[PET-OMAD-S (machine-learned potential)] InCN2 [P63/mmc]: volume = 14 Å³/atom
[revTPSS] ordered CoGe0.25Si0.75 [R3]: volume = 11 Å³/atom
[HSE06@PBE] ordered MoS1.5Se0.5 [Pmn21]: computed smallest valence-to-conduction band gap at the same k-point = 1.651 eV
[DFT-PBEsol] ordered WGe0.5Si1.5 [Amm2], biaxial ε∥ = -0.75%, (001) plane (remark: doubtful): D(E) averaged from about 0.2 eV below to about 0.2 eV above EF = 0.120 states/eV per atom
[DFT-PBE] C15 ScIr2: volume = 17 Å³/atom; vs experimental value: volume 16.53 Å³/atom (diffraction)
[MEAM (force field)] metallic lead (Pb) [Fm-3m]: volume = 30 Å³/atom; vs experimental value: volume 30.33 Å³/atom (diffraction)
[r2SCAN+D3(BJ)] Y3Sc4InN8 [Pmmm]: computed band-gap energy = 0.6 eV
[GLLB-SC] NaInSe2 [R-3m], +2.4% uniaxial deformation along [1-100]: computed band-gap energy = 2.2 eV
[MACE-MPA-0 (machine-learned potential)] Ni3Zn3Sn2 [Pmm2], -2% uniaxial deformation along [001]: volume = 15 Å³/atom
[DFT-PBE] tantalum(V) oxide (Ta2O5) [Pmmn]: formation enthalpy = -2.9 eV/atom; vs experimental value: Ta2O5 (phase not stated): formation enthalpy -2090 kJ/mol (298 K)
[SevenNet-l3i5 (machine-learned potential)] La2ScO2 [I4/mmm]: compression modulus = 34 GPa
[DFT-PBEsol] ordered Hf0.25Zr0.75C [P4/mmm], biaxial ε∥ = +1%, (001) plane: cell length a = 3.324 Å, c-axis length = 9.272 Å, calculated density = 8.107 g/cm³, average nearest-neighbor distance = 2.311 Å, shortest bond length from C to its first coordination sphere = 2.300 Å, first-shell C bond distance (max.) = 2.351 Å
[PBE+D3(BJ)] ordered HfNCl0.5Br0.5 [Pmm2] (remark: without LO-TO splitting): highest phonon wavenumber at q = 0 (without LO–TO splitting) = 680 cm-1
[DFT-PBEsol] Ta2NbW2C5 [R-3m], biaxial ε∥ = -1.5%, (0001) plane (remark: doubtful): D(E) averaged from about 0.2 eV below to about 0.2 eV above EF = 0.332 states/eV per atom
[MACE-MPA-0 (machine-learned potential)] WMo3 [R-3m]: volume = 16 Å³/atom
[SevenNet-l3i5 (machine-learned potential)] MgZn2S3 [Cc]: volume = 21 Å³/atom
[r2SCAN+D3(BJ)+SOC] SnZrNb2S8 [P3m1], biaxial ε∥ = -1.6%, (0001) plane: D(E) averaged from about 0.4 eV below to about 0.4 eV above EF = 0.309 states/eV per atom
[DFT-r2SCAN] ordered Zr0.5Ti0.5Si0.5Ge0.5 [Pmm2]: volume = 17 Å³/atom
[DFT-PBEsol] HfZrO4 [P-4m2], at 3 GPa: volume = 11 Å³/atom
[DFT-r2SCAN] indium bismuthide (InBi) [P63mc]: computed band-gap energy = 0.0 eV
[RPBE] Mn2NiAuSb2 [R3m]: net spin moment = 1.5 μB/atom
[MACE-MPA-0 (machine-learned potential)] NaSrIn3P4 [P-43m]: GH = 10.40 GPa, isotropic Young's modulus in the Voigt–Reuss–Hill (VRH) scheme = 29.06 GPa, single-crystal elastic constant C11 = 62.85 GPa, single-crystal elastic constant C12 = 38.95 GPa, single-crystal elastic constant C44 = 9.49 GPa, ν_VRH = 0.397
[DFT-r2SCAN] h-BN [P63/mmc], -1.6% uniaxial strain along [1-100]: electron band mass = 0.54 m_0
[DFT-PBEsol] ZnS [P3m1], -3.6% uniaxial strain along [0001]: avg. transverse strain εT = 0.951 %
[PBE+D3(BJ)] 2H-tungsten diselenide [P63/mmc]: volume = 20 Å³/atom; vs experimental value: volume 20.26 Å³/atom (diffraction)
[LDA (VWN)] wurtzite magnesium telluride [P63mc]: electron band mass = 0.16 m_0
[DFT-HSE06] ordered Mg0.5Zn0.5WO4 [P2], biaxial ε∥ = +2%, (001) plane: computed band-gap energy = 4.3 eV
[LAK] ordered Sc0.4In0.4Al0.2N [R3m], -0.75% uniaxial deformation along [0001] (remark: doubtful: the k-points may have missed a band edge, or a crossing of bands): mh* (harmonic average over directions) = 0.614 m_0
[DFT-PBEsol] LiC [Immm]: cell length a = 3.573 Å, lattice constant b = 4.808 Å, c-axis length = 5.307 Å, calculated density = 1.381 g/cm³, average nearest-neighbor distance = 1.719 Å, shortest bond length from C to its first coordination sphere = 1.259 Å; vs experimental value: a = 3.656, b = 4.834, c = 5.442 Å (single crystal, powder X-ray diffraction, on the paper's own axes), density 1.3 g/cm³ (orthorhombic)
[DFT-PBE] nickel diiodide (NiI2) [C2/m], -2.4% uniaxial deformation along [100]: largest local magnetic moment (spin contribution) = 1.267 μ_B; vs experimental value: unstrained NiI2 (C2/m): ordered moment 1.6 μB (for Ni, 4.2 K)
[DFT-PBEsol] Sr2ZrRuO6 [I4/m], P = 1.5 GPa: cell length a = 5.618 Å, c-axis length = 8.058 Å, calculated density = 6.053 g/cm³, average nearest-neighbor distance = 2.105 Å, shortest bond length from Zr to its first coordination sphere = 2.060 Å, first-shell Zr bond distance (max.) = 2.061 Å
[revPBE] ordered Sn1.5Ge0.5SiN4 [Pm], biaxial ε∥ = -1.5%, (001) plane: computed smallest valence-to-conduction band gap at the same k-point = 1.147 eV